Computed values

Formula & Symmetry & System & Functional & Remark & Result & measured \\
\hline
rhombohedral Re$_3$Al & R$\bar{3}$m & - & MACE-MPA-0 (machine-learned potential) & - & C$_{44}$ 53.63 GPa; Poisson's ratio (Voigt–Reuss–Hill average) 0.396; longitudinal acoustic velocity (polycrystalline average) 5.002 km s⁻¹; polycrystalline shear wave velocity 2.072 km s⁻¹; θ$_D$ from the mean sound velocity 285.8 K & - \\
Cu2SnAg & P-6m2 & - & PET-OMat-S (machine-learned potential) & - & C$_{44}$ 26.52 GPa; Poisson's ratio (Voigt–Reuss–Hill average) 0.420 & - \\
beta-silicon nitride & - & starting from the P63/m structure & non-SCC DFTB (tight binding) & - & C$_{44}$ 87.17 GPa & C44 = 117 GPa (β, ceramic, single-crystal constants from X-ray elastic constants via Kröner model, gas-pressure sintered, X-ray diffraction sin²ψ) \\
tetragonal NbBa$_2$YO$_6$ & P4/mmm & - & MACE-MPA-0 (machine-learned potential) & - & C$_{44}$ 49.81 GPa & - \\
Cr2Nb2C3Si & P3m1 & - & PET-OMat-S (machine-learned potential) & - & C$_{44}$ 137.1 GPa; Poisson's ratio (Voigt–Reuss–Hill average) 0.274; longitudinal acoustic velocity (polycrystalline average) 7.410 km s⁻¹; polycrystalline shear wave velocity 4.133 km s⁻¹; θ$_D$ from the mean sound velocity 611.0 K & - \\
cubic zirconium mononitride & Fm$\bar{3}$m & lattice fixed to that of TiN & vdW-DF-cx & - & C$_{44}$ 127.5 GPa; Poisson's ratio (Voigt–Reuss–Hill average) 0.325; longitudinal acoustic velocity (polycrystalline average) 10.30 km s⁻¹; polycrystalline shear wave velocity 5.248 km s⁻¹; θ$_D$ from the mean sound velocity 828.6 K & unstrained ZrN (B1, Fm-3m): Debye temperature = 515 K (calorimetric, computed per mole of metal atoms, not per mole of all atoms, low-temperature specific heat) \\
trigonal tin(IV) nitride & P31c & - & PET-OMat-S (machine-learned potential) & - & C$_{44}$ 46.96 GPa; Poisson's ratio (Voigt–Reuss–Hill average) 0.321; Vickers hardness (empirical model) 7.159 GPa; longitudinal acoustic velocity (polycrystalline average) 5.649 km s⁻¹; polycrystalline shear wave velocity 2.903 km s⁻¹; θ$_D$ from the mean sound velocity 373.7 K & Sn3N4 (Fd-3m): Vickers hardness = 11 GPa (load 1 N) \\
trigonal InLuN$_2$ & P3m1 & - & PET-OMAD-S (machine-learned potential) & - & C$_{44}$ 40.71 GPa; Poisson's ratio (Voigt–Reuss–Hill average) 0.338; longitudinal acoustic velocity (polycrystalline average) 4.494 km s⁻¹; polycrystalline shear wave velocity 2.222 km s⁻¹; θ$_D$ from the mean sound velocity 296.1 K & - \\
tetragonal cesium silver antimony iodide & P4/mmm & - & PET-OMAD-S (machine-learned potential) & - & C$_{44}$ 5.83 GPa; Poisson's ratio (Voigt–Reuss–Hill average) 0.300; longitudinal acoustic velocity (polycrystalline average) 2.518 km s⁻¹; polycrystalline shear wave velocity 1.345 km s⁻¹; θ$_D$ from the mean sound velocity 128.5 K & - \\
RbNaTa2O6 & P4/mmm & - & SevenNet-l3i5+D3(BJ) (machine-learned potential) & - & C$_{44}$ 68.57 GPa; Poisson's ratio (Voigt–Reuss–Hill average) 0.270; longitudinal acoustic velocity (polycrystalline average) 6.731 km s⁻¹; polycrystalline shear wave velocity 3.781 km s⁻¹; θ$_D$ from the mean sound velocity 534.6 K & - \\
tetragonal Hg$_4$TeSe$_2$S & P$\bar{4}$2m & lattice fixed to that of Cd$_4$TeSe$_2$S & Stillinger-Weber (force field) & - & C$_{44}$ 22.35 GPa; Poisson's ratio (Voigt–Reuss–Hill average) 0.346; longitudinal acoustic velocity (polycrystalline average) 3.095 km s⁻¹; polycrystalline shear wave velocity 1.501 km s⁻¹; θ$_D$ from the mean sound velocity 164.6 K & - \\
face-centered cubic platinum & - & - & DFT-PBEsol & - & C$_{44}$ 72.42 GPa & C44 = 76 GPa (fcc) \\
CuAu-type copper indium telluride & - & pressure: 2 GPa & DFT (LDA) & - & C$_{44}$ 28.43 GPa; Poisson's ratio (Voigt–Reuss–Hill average) 0.351; longitudinal acoustic velocity (polycrystalline average) 3.792 km s⁻¹; polycrystalline shear wave velocity 1.817 km s⁻¹; θ$_D$ from the mean sound velocity 199.7 K & CuInTe2 (I-42d): longitudinal speed of sound = 3.52 km/s (at room temperature, by ultrasonic pulse-echo, on a polycrystal), transverse speed of sound = 1.85 km/s (at room temperature, by ultrasonic pulse-echo, on a polycrystal); CuInTe2 (chalcopyrite, I-42d) at ambient pressure: Debye temperature = 195 K (calorimetric, 0 K value, low-temperature specific heat); CuInTe2 (I-42d) at ambient pressure: Poisson's ratio = 0.313 \\
hexagonal ZrSiC$_2$ & P6$_3$mc & - & PET-OMAD-S (machine-learned potential) & - & C$_{44}$ 30.25 GPa; Poisson's ratio (Voigt–Reuss–Hill average) 0.343; longitudinal acoustic velocity (polycrystalline average) 7.231 km s⁻¹; polycrystalline shear wave velocity 3.536 km s⁻¹; θ$_D$ from the mean sound velocity 499.9 K & - \\
YSc2InN4 & I-4m2 & - & PET-OMat-S (machine-learned potential) & - & C$_{44}$ 125.0 GPa; Poisson's ratio (Voigt–Reuss–Hill average) 0.224; longitudinal acoustic velocity (polycrystalline average) 7.455 km s⁻¹; polycrystalline shear wave velocity 4.444 km s⁻¹; θ$_D$ from the mean sound velocity 626.7 K & - \\
tetragonal AlScBi$_2$O$_6$ & P4/mmm & - & MACE-MPA-0 (machine-learned potential) & - & C$_{44}$ 84.12 GPa; Poisson's ratio (Voigt–Reuss–Hill average) 0.272; longitudinal acoustic velocity (polycrystalline average) 5.912 km s⁻¹; polycrystalline shear wave velocity 3.309 km s⁻¹; θ$_D$ from the mean sound velocity 475.3 K & - \\
hexagonal MgLi$_6$O$_4$ & P6$_3$mc & - & MACE-MPA-0 (machine-learned potential) & - & C$_{44}$ 36.19 GPa; Poisson's ratio (Voigt–Reuss–Hill average) 0.330; longitudinal acoustic velocity (polycrystalline average) 7.636 km s⁻¹; polycrystalline shear wave velocity 3.843 km s⁻¹; θ$_D$ from the mean sound velocity 608.1 K & - \\
rhombohedral ZnMgGe$_2$O$_6$ & R3 & - & rigid-ion Morse (force field) & - & C$_{44}$ 59.97 GPa; Poisson's ratio (Voigt–Reuss–Hill average) 0.295; longitudinal acoustic velocity (polycrystalline average) 7.432 km s⁻¹; polycrystalline shear wave velocity 4.004 km s⁻¹; θ$_D$ from the mean sound velocity 621.4 K & - \\
hexagonal B$_2$NP & P$\bar{6}$m2 & - & DFT (LDA) & - & C$_{44}$ 9.92 GPa; Poisson's ratio (Voigt–Reuss–Hill average) 0.276 & - \\
rhombohedral Al$_5$NP$_2$As$_2$ & R3m & - & PET-MAD-S 1.6 (machine-learned potential) & - & C$_{44}$ 42.02 GPa & - \\
hexagonal Co$_3$NiNb$_2$ & P6$_3$/mmc & - & PET-OMat-S (machine-learned potential) & - & C$_{44}$ 51.94 GPa; Poisson's ratio (Voigt–Reuss–Hill average) 0.327; longitudinal acoustic velocity (polycrystalline average) 5.706 km s⁻¹; polycrystalline shear wave velocity 2.896 km s⁻¹; θ$_D$ from the mean sound velocity 413.4 K & - \\
trigonal In$_4$Te$_2$SeS & P3m1 & - & PET-OMAD-S+D3(BJ) (machine-learned potential) & - & C$_{44}$ 10.75 GPa; Poisson's ratio (Voigt–Reuss–Hill average) 0.305 & - \\
trigonal ordered Cd$_{0.5}$Zn$_{0.5}$Te & P3m1 & - & PET-OMAD-S (machine-learned potential) & - & C$_{44}$ 15.22 GPa; Poisson's ratio (Voigt–Reuss–Hill average) 0.323; longitudinal acoustic velocity (polycrystalline average) 3.378 km s⁻¹; polycrystalline shear wave velocity 1.728 km s⁻¹; θ$_D$ from the mean sound velocity 183.3 K & - \\
TaSi3C2Ge2 & P3m1 & - & PET-MAD-S 1.6 (machine-learned potential) & - & C$_{44}$ 43.19 GPa & - \\
TiNbCN & P4/mmm & - & PET-OMAD-S (machine-learned potential) & - & C$_{44}$ 119.0 GPa; Poisson's ratio (Voigt–Reuss–Hill average) 0.262; longitudinal acoustic velocity (polycrystalline average) 8.445 km s⁻¹; polycrystalline shear wave velocity 4.795 km s⁻¹; θ$_D$ from the mean sound velocity 731.0 K & TiNbCN (alloy, Fm-3m): Poisson's ratio = 0.22 (sound velocity) \\
PbTi2HfS6 & P4/mmm & - & SevenNet-0 (machine-learned potential) & doubtful: it relaxed to a cell whose proportions differ from the given one's by over 8% & C$_{44}$ 6.89 GPa; Poisson's ratio (Voigt–Reuss–Hill average) 0.406; longitudinal acoustic velocity (polycrystalline average) 4.271 km s⁻¹; polycrystalline shear wave velocity 1.699 km s⁻¹; θ$_D$ from the mean sound velocity 211.6 K & - \\
cubic gadolinium hexaboride & Pm$\bar{3}$m & - & DFT-PBE & - & C$_{44}$ 49.83 GPa; largest single-site spin moment (m$_{max}$) 6.752 μB & C44 = 42 GPa (single crystal, 200 K, ultrasonic), ordered moment = 6.9 μB (for Gd, by neutron diffraction) \\
PbZnSe2 & R-3m & - & PET-MAD-S 1.6 (machine-learned potential) & - & C$_{44}$ 26.14 GPa & - \\
trigonal GaInCu$_2$O$_4$ & P$\bar{3}$m1 & - & MACE-MPA-0+D3(BJ) (machine-learned potential) & - & C$_{44}$ 24.28 GPa; Poisson's ratio (Voigt–Reuss–Hill average) 0.355; longitudinal acoustic velocity (polycrystalline average) 5.535 km s⁻¹; polycrystalline shear wave velocity 2.624 km s⁻¹; θ$_D$ from the mean sound velocity 377.3 K & - \\
CdMnO2 & R-3m & - & MACE-MPA-0 (machine-learned potential) & not the ground state & C$_{44}$ 42.10 GPa; Poisson's ratio (Voigt–Reuss–Hill average) 0.347; longitudinal acoustic velocity (polycrystalline average) 5.714 km s⁻¹; polycrystalline shear wave velocity 2.767 km s⁻¹; θ$_D$ from the mean sound velocity 397.5 K & - \\
Hf2TiC2N & P-3m1 & - & MACE-MPA-0 (machine-learned potential) & - & C$_{44}$ 185.5 GPa; Poisson's ratio (Voigt–Reuss–Hill average) 0.205; longitudinal acoustic velocity (polycrystalline average) 6.782 km s⁻¹; polycrystalline shear wave velocity 4.131 km s⁻¹; θ$_D$ from the mean sound velocity 601.6 K & - \\
Al4SbAs3 & P-43m & - & DFT-PBE & - & C$_{44}$ 47.16 GPa; Poisson's ratio (Voigt–Reuss–Hill average) 0.246; Vickers hardness (empirical model) 5.632 GPa; longitudinal acoustic velocity (polycrystalline average) 5.443 km s⁻¹; polycrystalline shear wave velocity 3.158 km s⁻¹; θ$_D$ from the mean sound velocity 355.8 K & - \\